Q: What does PBEsol give for In7P5Sb2 (R3m)?
A: The volume is 27.9 Å³ per atom.

Q: What does TPSSh give for alpha-PbO2-type GeO2 (+4.5% shear deformation between [010] and [100])?
A: The calculated smallest direct gap is 3.293 eV.
Measurements on unstrained GeO2 (rutile, P42/mnm) find a band gap of 4.6 eV (single crystal, spectroscopic ellipsometry).

Q: What does HSE12s give for Pt2FeSb (I4/mmm, No. 139) (lattice parameters set to FeRh2Sb values)?
A: The density of states within about 0.2 eV of the Fermi level is 0.311 states/eV per atom, the spin polarisation near the Fermi level is 3.23 % and the largest spin moment on one atom is 3.556 μB.

Q: What does r2SCAN give for HgTiHf (P4/nmm, No. 129) (lattice parameters set to HfTiAg values)?
A: The mean distance to the nearest neighbour is 2.838 Å and the mean distance from the Hg site to its 14 nearest neighbours is 3.134 Å.

Q: What does HLE16 give for CaSiTeO6 (P-6c2, No. 188)?
A: The calculated smallest direct gap is 3.899 eV.

Q: What does r2SCAN give for GaNa4Cl5 (C2/m, No. 12)?
A: The mean electronic relative permittivity is 2.878 and the long-wavelength refractive index (mean over directions) is 1.696.

Task: estimate the HSEsol result for SnSiGe2 (Pmm2, No. 25).
Answer: calculated smallest direct gap 0.553 eV

Q: What does BLYP+U give for ZnMn3S2Te2 (Pm, No. 6)?
A: The magnetic moment is 0.00 μB per atom.

Task: estimate the PBEsol+SOC result for Mn2Sr2OSe2F2 (I4/mmm, No. 139) (under 12 GPa).
Answer: magnetic moment 0.96 μB per atom

Q: What does PBEsol give for Na2MnSnS4 (I-4) (remark: doubtful: it relaxed to a cell whose proportions differ from the given one's by over 8%)?
A: The volume is 24.7 Å³ per atom.

Task: estimate the r2SCAN result for post-perovskite MgGeO3 (Cmcm, No. 63) (ε_biax = -2% in the (010) plane).
Answer: lattice constant a 2.753 Å, lattice constant b 9.422 Å, lattice constant c 6.792 Å, density 5.463 g/cm³, mean distance to the nearest neighbour 1.913 Å and shortest distance from Ge to its first shell of neighbours 1.872 Å
As measured, unstrained MgGeO3 (ilmenite, R-3) has a density of 4.97 g/cm³.

Q: What does vdW-DF2 give for TiWSiC3 (P3m1, No. 156)?
A: The volume is 12.9 Å³ per atom.

Task: estimate the PBEsol result for 3C-SiC (F-43m, No. 216) (ε_biax = +0.5% in the (111) plane).
Answer: volume 10.4 Å³ per atom
As measured, unstrained SiC (F-43m) has a volume of 10.35 Å³/atom (diffraction).

Task: estimate the LDA result for BaRh2Sb2 (I4/mmm) (remark: without LO-TO splitting).
Answer: highest zone-center phonon 216 cm⁻¹

Q: What does PBEsol+DMFT give for MnCrCaP2 (I-4m2, No. 119) (ε_biax = -1.5% in the (100) plane)?
A: The largest lasting moment of a d shell in the paramagnet is 1.457 μB, the largest instantaneous moment of a d shell is 2.315 μB and the mass enhancement of the quasiparticles is 2.890.

Task: estimate the PBEsol result for Zn2ZrAl (P4/mmm, No. 123).
Answer: volume 16.3 Å³ per atom